First-principles data

[GGA-PBEsol] Cu2Rb2Cl3Br3 in Cm: cell volume per atom = 26 Å³/atom
[PBE+D3] ZnMgSiO4 in Imma: cell volume per atom = 10 Å³/atom
[SCAN] Co4MgCaS8 in F-43m: cell volume per atom = 18 Å³/atom
[PET-OMAD-S (machine-learned potential)] PbBi in Fm-3m: cell volume per atom = 33 Å³/atom
[GGA-PBEsol] PtSn3S8 in R-3m: cell volume per atom = 23 Å³/atom
[LDA] delta′-NbN in P63/mmc: cell volume per atom = 10 Å³/atom; vs measured: volume 10.55 Å³/atom (diffraction)
[GGA-PBEsol] Mg2Ag4SiGeTe8 in C2: cell volume per atom = 31 Å³/atom
[r²SCAN] Al2GaSb3 in Imm2: cell volume per atom = 29 Å³/atom
[PBE+D3(BJ)] In2Ga2SSe3 in Cm: cell volume per atom = 26 Å³/atom
[GFN1-xTB (tight binding)] Ge3C5 in P-43m: cell volume per atom = 10 Å³/atom
[LDA] CdMgSTe in P3m1: cell volume per atom = 28 Å³/atom
[PBE+D3(BJ)] ZnHgCdMgTe4 in I-4: cell volume per atom = 33 Å³/atom
[GGA-PBEsol] β-AlH3: cell volume per atom = 11 Å³/atom; vs measured: AlH3 (Pnnm): volume 9.52 Å³/atom (293 K, diffraction)
[GGA-PBEsol] Ni4PdCoSi12 in Cmmm: cell volume per atom = 13 Å³/atom
[GGA-PBEsol] ZrSiC2 in R3m: cell volume per atom = 13 Å³/atom
[GGA-PBE] fcc Ru: cell volume per atom = 14 Å³/atom; vs measured: Ru (P63/mmc): volume 13.55 Å³/atom (diffraction)